Computed values

We ran DFT-PBEsol on anhydrite (calcium sulfate) [Cmcm] (uniaxial [100] strain of -0.8%) (remark: without LO-TO splitting) and found that its highest zone-center phonon is 1128 cm-1. Experiment gives unstrained CaSO4 (Cmcm) a highest zone-centre phonon of 1160 cm⁻¹ (Raman). When CuCN [P6mm] (on the lattice of AuCN) is calculated with optB88-vdW (remark: without LO-TO splitting), the highest zone-center phonon is 2080 cm-1.